DFT results

In experiments on unstrained RhSn2 (I4/mcm), the volume is 19.25 Å³/atom (diffraction). RhSn2 (Cmce) (uniaxial strain ∥ [100]: -1%) was studied in PET-MAD-S 1.6 (machine-learned potential), where its volume equals 20.3 A^3/atom.
Within DFT (r2SCAN), MoWCo4Ni2 (Cmmm) ((010) plane strained biaxially by -1.2%) is found to have a longest Mo bond length in the first coordination shell of 2.521 Å and an ε⊥ (normal to the (010) plane) of 1.318 %.
Within DFT-LDA, CH3SiNO (Pnma) (pressure: 4 GPa) is found to have a computed direct band gap of 5.053 eV.
Within SOGGA, C18H12CuS12 (P-1) is found to have an electronic DOS in a window of about ±0.4 eV centered on the Fermi energy of 0.138 states/eV per atom.
Within DFT (r2SCAN), NiSi2 (Fm-3m) (+1.5% biaxial strain in the (001) plane, other dimensions held) (remark: without LO-TO splitting) is found to have a highest phonon wavenumber at q = 0 (without LO–TO splitting) of 324 cm⁻¹.
Ge2SeTe (P4/mmm) was studied in DFT (PBEsol), where its lowest optical-branch frequency at the BZ center (negative for an imaginary mode) equals -101.0 cm⁻¹.
Within DFT (PBEsol), RuCuAl4 (P4/mmm) ((001) plane strained biaxially by +1.5%) is found to have an electronic DOS in a window of about ±0.2 eV centered on the Fermi energy of 0.445 states/eV per atom and a half-trace of the in-plane stress tensor (compression negative) of 2.434 GPa.
In3Ga4SbAs6 (R3m) ((0001) plane strained biaxially by -1%) was studied in DFT (r2SCAN), where its volume equals 25.7 A^3/atom.
YScTl2Se4 (P2/m) was studied in PET-OMat-S (machine-learned potential), where its lowest optical-branch frequency at the BZ center (negative for an imaginary mode) equals 20.91 cm⁻¹.
LaYO3 (lanthanum yttriate) (P-6m2) (under biaxial strain of +1.6% in the (0001) plane, other dimensions fixed) was studied in hybrid DFT (HSE06), where its computed energy gap equals 3.18 eV.
Within DFT (PBEsol), Ti2AlO5 (Cmcm) is found to have a computed energy gap of 0.00 eV.
V4ZrS10 (P-3m1) ((0001) plane strained biaxially by -2%) was studied in DFT-LDA, where its electronic DOS in a window of about ±0.4 eV centered on the Fermi energy equals 0.653 states/eV per atom, its spin polarization around the Fermi energy equals 0.49 % and its largest on-site spin moment equals 0.048 Bohr magnetons.
Au2Cu7Sn3 (P3m1) was studied in TM, where its computed energy gap equals 0.00 eV.
AuCuIn2Pb4 (P3m1) (same cell size and shape as AuCuIn2Sn4) was studied in DFT (r2SCAN), where its mean nearest-neighbour (NN) spacing equals 2.830 Å and its avg. 1NN shell distance (Pb site) equals 2.925 Å.
Ga2Al2Se3S (P3m1) (at 2 GPa) was studied in r2SCAN+D3(BJ), where its volume equals 22.6 A^3/atom.
Within PET-OMAD-S (machine-learned potential), Sc5RhAg4 (P4/mmm) is found to have a Voigt–Reuss–Hill shear modulus of 33.05 GPa, a VRH-averaged elastic modulus E of 88.72 GPa, a second-order elastic constant C11 of 118.5 GPa, a second-order elastic constant C12 of 82.70 GPa, a second-order elastic constant C13 of 81.24 GPa and a second-order elastic constant C33 of 115.4 GPa.
Cs2LiGaF6 (Fm-3m) was studied in hybrid DFT (HSE06), where its computed direct band gap equals 8.368 eV.
Within DFT (r2SCAN), Sr2In6Ga (P-3m1) is found to have a K0 of 42 GPa.
TaW3Pt2 (Cmmm) was studied in DFT (r2SCAN), where its electronic DOS in a window of about ±0.2 eV centered on the Fermi energy equals 0.515 states/eV per atom, its Voigt–Reuss–Hill shear modulus equals 90.91 GPa, its VRH-averaged elastic modulus E equals 247.5 GPa, its polycrystalline Poisson's ratio ν (Hill average) equals 0.361, its longitudinal sound speed in the polycrystalline material equals 4.623 km s⁻¹ and its transverse acoustic velocity vT in polycrystalline form equals 2.154 km s⁻¹.
SrAsH (R3m) (-0.75% biaxial strain in the (0001) plane) was studied in DFT (PBEsol), where its volume equals 21.2 A^3/atom.
Within r2SCAN+SOC, ZrV2S (Cmcm) is found to have an electronic DOS in a window of about ±0.2 eV centered on the Fermi energy of 0.529 states/eV per atom.
Within r2SCAN+SOC, TaAsTe (Immm) is found to have an electronic DOS in a window of about ±0.2 eV centered on the Fermi energy of 0.477 states/eV per atom.
When unstrained ZrO2 (monoclinic, P21/c) is measured, the smallest direct gap is 5.3 eV (electron energy loss spectroscopy). Within DFT (PBEsol), orthorhombic-I ZrO2 (Pbca) (+4.5% shear strain between [010] and [001]) is found to have a computed direct band gap of 3.815 eV.
Within WC, Al3O (P6_322) (remark: doubtful: it includes the strain energy of another functional's geometry) is found to have an E_f of -0.64 eV atom⁻¹.
Li2HgSiSe3Te (Cm) was studied in DFT (r2SCAN), where its volume equals 25.7 A^3/atom.
Within BLYP, MnNi2InN (P4/mmm) (remark: doubtful: the run may have ended in a false, metastable or unconverged electronic or spin state) is found to have a magnetic moment of 0.24 μB/atom.
Ir3Ge (Fm-3m) was studied in DFT (r2SCAN), where its computed energy gap equals 0.00 eV.
Within hybrid DFT (HSE06), LiICl2 (P6_3/mmc) is found to have a volume of 27.6 A^3/atom.
Within PET-OMat-S (machine-learned potential), Zr6In2N (P4/mmm) is found to have a volume of 20.3 A^3/atom.
Within vdW-DF2, NiSn8 (P-62m) is found to have an electronic DOS in a window of about ±0.2 eV centered on the Fermi energy of 0.559 states/eV per atom.
Within DFT (PBEsol), Zr2Nb2Ta4SiGe3 (I4mm) (uniaxial strain ∥ [001]: -0.8%) is found to have an electronic DOS in a window of about ±0.4 eV centered on the Fermi energy of 0.470 states/eV per atom, a strain energy of 1.216 meV per atom and an axial stress under uniaxial loading (tensile positive) of -2.689 GPa.
alpha-quartz GeO2 (P3121) was studied in hybrid DFT (HSE06), where its average electron effective mass equals 0.42 m_e.